First-principles data

Within r2SCAN, CsAsS<sub>2</sub> (R-3m) is found to have a m<sub>h</sub>* (harmonic average over directions) of 0.629 m0.
Within r2SCAN+rVV10, β-BaHfP<sub>2</sub>O<sub>8</sub> (remark: doubtful) is found to have a m<sub>h</sub>* (harmonic average over directions) of 2.776 m0.
CuAl<sub>3</sub>P<sub>2</sub>Se<sub>2</sub> (P-4m2) was studied in PBEsol, where its m<sub>h</sub>* (harmonic average over directions) equals 0.510 m0, its G<sub>VRH</sub> equals 35.50 GPa, its VRH-averaged elastic modulus E equals 92.68 GPa, its c<sub>11</sub> equals 137.1 GPa and its c<sub>12</sub> equals 38.50 GPa.
Within MS-PBEl, Mg2PbSe4 (I-42m) is found to have a m<sub>h</sub>* (harmonic average over directions) of 0.562 m0.
RbAu<sub>3</sub>Te<sub>2</sub> (P-3m1) was studied in LDA (remark: doubtful: it relaxed to a cell whose proportions differ from the given one's by over 8%), where its m<sub>h</sub>* (harmonic average over directions) equals 0.271 m0, its G<sub>VRH</sub> equals 9.28 GPa, its VRH-averaged elastic modulus E equals 23.99 GPa, its c<sub>11</sub> equals 43.68 GPa and its c<sub>12</sub> equals 17.25 GPa.
SnTiO<sub>3</sub> (P2<sub>1</sub>/m) was studied in r2SCAN+rVV10, where its m<sub>h</sub>* (harmonic average over directions) equals 1.252 m0.
BiInS3 (R-3) was studied in r2SCAN, where its m<sub>h</sub>* (harmonic average over directions) equals 1.132 m0 and its ω<sub>max</sub>(Γ) of the simulation cell equals 316.4 1/cm.
ordered Hf<sub>0.75</sub>Ti<sub>0.25</sub>Se<sub>2</sub> (P1) was studied in MS0, where its m<sub>h</sub>* (harmonic average over directions) equals 0.341 m0 and its enthalpy of mixing ΔH<sub>mix</sub> from the P21/c end members HfSe<sub>2</sub> and TiSe<sub>2</sub> equals 7.253 meV/atom.
In experiments on CdGa2S4 (I-4), the hole mass is 0.59 m_e (single crystal, 10 K, analysis of measured exciton spectra). CdGa<sub>2</sub>S<sub>4</sub> (P-42m) was studied in r2SCAN (remark: doubtful), where its m<sub>h</sub>* (harmonic average over directions) equals 0.935 m0.
Within LDA, ordered Cs<sub>0.5</sub>Na<sub>2.5</sub>H<sub>2</sub>F (Cmmm) is found to have a m<sub>h</sub>* (harmonic average over directions) of 0.901 m0.
Within PBEsol, GaAlB2As4 (Amm2) is found to have a m<sub>h</sub>* (harmonic average over directions) of 0.186 m0, a G<sub>VRH</sub> of 64.10 GPa, a VRH-averaged elastic modulus E of 157.4 GPa, a ν<sub>H</sub> of 0.228 and an estimated Vickers hardness (empirical correlation) of 9.679 GPa.
Within r2SCAN, ZnAlGaSe<sub>4</sub> (I-4) is found to have a m<sub>h</sub>* (harmonic average over directions) of 0.383 m0.
InSbS<sub>3</sub> (Pmn2<sub>1</sub>) was studied in r2SCAN+D3(BJ) (remark: doubtful), where its m<sub>h</sub>* (harmonic average over directions) equals 1.479 m0.
Within PBEsol, YSc<sub>3</sub>GaN<sub>5</sub> (R3m) (remark: doubtful: the gap is so narrow that the bands may be inverted) is found to have a m<sub>h</sub>* (harmonic average over directions) of 0.622 m0.
Within r2SCAN+D3(BJ)-ATM, Cs2CdSe2 (Ibam) (remark: doubtful) is found to have a m<sub>h</sub>* (harmonic average over directions) of 1.612 m0.
CsSiH<sub>2</sub> (C2) was studied in optB88-vdW (remark: doubtful), where its m<sub>h</sub>* (harmonic average over directions) equals 5.733 m0.
Within PBEsol, Ba<sub>4</sub>MgS<sub>5</sub> (R-3m) is found to have a m<sub>h</sub>* (harmonic average over directions) of 0.670 m0, a G<sub>VRH</sub> of 22.11 GPa, a VRH-averaged elastic modulus E of 57.80 GPa, a c<sub>11</sub> of 70.17 GPa and a c<sub>12</sub> of 39.66 GPa.
Within LDA, MgCd2ZnS4 (Pm) is found to have a m<sub>h</sub>* (harmonic average over directions) of 0.467 m0.
Within GFN1-xTB (tight binding), Mo<sub>3</sub>S<sub>5</sub>Se (P3m1) (remark: doubtful: it relaxed to a cell whose proportions differ from the given one's by over 8%) is found to have a m<sub>h</sub>* (harmonic average over directions) of 1.036 m0, a G<sub>VRH</sub> of 26.25 GPa, a VRH-averaged elastic modulus E of 67.26 GPa, a c<sub>11</sub> of 146.9 GPa and a c<sub>12</sub> of 40.96 GPa.
Within r2SCAN, Ba3La3YO9 (R3) is found to have a m<sub>h</sub>* (harmonic average over directions) of 1.563 m0, an ω<sub>max</sub>(Γ) of the simulation cell of 612.0 1/cm and an enthalpy of mixing ΔH<sub>mix</sub> from the R3 end members Ba<sub>3</sub>Y<sub>4</sub>O<sub>9</sub> and Ba<sub>3</sub>La<sub>4</sub>O<sub>9</sub> of 17.88 meV/atom.
Within PBEsol+D3, BaCaAuAs (F-43m) is found to have a m<sub>h</sub>* (harmonic average over directions) of 0.261 m0.
RbHI2 (I4/mcm) was studied in PBEsol+D3(BJ), where its m<sub>h</sub>* (harmonic average over directions) equals 0.730 m0, its G<sub>VRH</sub> equals 4.79 GPa, its VRH-averaged elastic modulus E equals 12.94 GPa, its c<sub>11</sub> equals 27.29 GPa and its c<sub>12</sub> equals 14.38 GPa.
SnCd2Zn2Te5 (R3m) was studied in PBEsol, where its m<sub>h</sub>* (harmonic average over directions) equals 0.484 m0.
Within r2SCAN, Rb<sub>2</sub>TlInTe<sub>2</sub> (Pm) is found to have a m<sub>h</sub>* (harmonic average over directions) of 0.835 m0 and an ω<sub>max</sub>(Γ) of the simulation cell of 126.8 1/cm.